Calculations on WGe2 [I4/mmm] with r2SCAN yield a volume per atom of 15.1 Å³/atom.
With r2SCAN, we obtain for ZrFe2Cu [#115] a volume per atom of 14.2 Å³/atom.
Calculations on BiScO3 [P21/c] (no spin) with r2SCAN+U+rVV10 yield a volume per atom of 13.5 Å³/atom. In experiments on BiScO3 (C2), the volume is 13.73 Å³/atom (diffraction).
Calculations on HfMo2Mn [#156] with r2SCAN yield a volume per atom of 16.7 Å³/atom.